In experiments on MoN (P63mc), the volume is 10.01 Å³/atom (diffraction). With PET-MAD-S 1.6 (machine-learned potential), we obtain for the molybdenum nitride MoN (P6₃/mmc) a cell volume per atom of 10.0 Å^3/atom. With r²SCAN, we obtain for La₂Ge₂Se (R-3m) (at 6 GPa) a cell volume per atom of 24.2 Å^3/atom. Calculations on the niobium copper nitride Nb₃CuN (Pm-3m) with rMS-RPBEl yield a cell volume per atom of 14.7 Å^3/atom. Calculations on the gold gallium sulfide AuGaS₂ (R-3m) with HSE yield a cell volume per atom of 20.2 Å^3/atom. With HSE06+D3(BJ), we obtain for RhPI₂ (P3m1) a cell volume per atom of 24.5 Å^3/atom. With optB88-vdW, we obtain for Pt2B (Pnnm) a cell volume per atom of 13.4 Å^3/atom. Calculations on intermetallic LaTi₂Ga₄ (I4/mmm) with LDA yield a cell volume per atom of 17.5 Å^3/atom. Calculations on the strontium calcium nickel silicide Sr₂CaNi₃Si₆ (C2/m) with MACE-MPA-0 (machine-learned potential) yield a cell volume per atom of 18.5 Å^3/atom. With r²SCAN+SOC, we obtain for intermetallic MgGa₂Al₂ (I4/mmm) a cell volume per atom of 18.6 Å^3/atom. Calculations on Y₄Zr₂CN₅ (C2/m) with HSE yield a cell volume per atom of 13.8 Å^3/atom. Calculations on the zirconium aluminum germanide ZrAlGe (P-62m) with PET-OMat-S (machine-learned potential) yield a cell volume per atom of 17.9 Å^3/atom. With r²SCAN, we obtain for intermetallic Ta₂PtTi₃ (R-3m) a cell volume per atom of 16.8 Å^3/atom. Calculations on Cs₂OsO₂Cl₄ (C2/m) with SevenNet-l3i5+D3(BJ) (machine-learned potential) yield a cell volume per atom of 27.2 Å^3/atom. With HISS+SOC, we obtain for the copper nickel tin antimonide Cu₄Ni₂Sn₃Sb₃ (R32) a cell volume per atom of 18.0 Å^3/atom. Calculations on Cu3Au-type Ni₃In (+2.4% uniaxial strain along [001]) with HSE yield a cell volume per atom of 13.0 Å^3/atom. Calculations on Co₃GeAl₂ (P4/mmm) with HSE yield a cell volume per atom of 11.6 Å^3/atom.